Simulation summary

| Formula | Space group | System | experiment | Method | Remark | Result |
|---|---|---|---|---|---|---|
| O6Ru2Sr | P-31m | P-for-O substitution, 1 in every 18 substituted | - | BEEF-vdW | - | substitutional energy 2.04 eV |
| BCsH4 | - | (001) thin film, around 14 Å in thickness, indices relative to the ordered structure's axes, outermost H exchanged for F | - | DFT (PBEsol) | - | electron affinity (EA) 1.40 eV |
| Co5CuTi6 | Immm | - | - | DFT (r2SCAN) | - | DOS within ~0.4 eV of EF 0.693 states/eV per atom; spin polarization ratio near the Fermi energy 43.70 %; highest spin moment of any atom 1.431 μB |
| MnNi5Pt4 (101) surface | P4/m | 9.2 Å thick layer | - | DFT (r2SCAN) | - | specific surface energy 2.26 J/m² |
| LaNiO3 | R-3c | Na substituting for La, 1 in 8 | - | DFT (r2SCAN) | doubtful | DOS within ~0.4 eV of EF 0.156 states/eV per atom; net spin magnetisation per cell 6 μB; highest spin moment of any atom 0.867 μB |
| Al2LaSc2 (100) surface | P4/mbm | 8.5 Å thick layer | - | hybrid DFT (HSE06) | - | electron work function 4.00 eV |
| MgN2Sn (110) surface | I-42d | 6.8 Å thick layer | bulk MgN2Sn (alloy, Fm-3m): band gap 2.3 eV | hybrid DFT (HSE06) | - | theoretical lowest direct bandgap 1.992 eV |
| Mg5O6Zn (110) surface | P-4m2 | 11.9 Å thick layer | - | HSEsol | - | electron affinity (EA) 2.69 eV |